L12 TiPd3 (space group Pm-3m); SCAN; volume per atom 15 Å^3/atom; vs lab value: volume 13.94 Å³/atom (diffraction)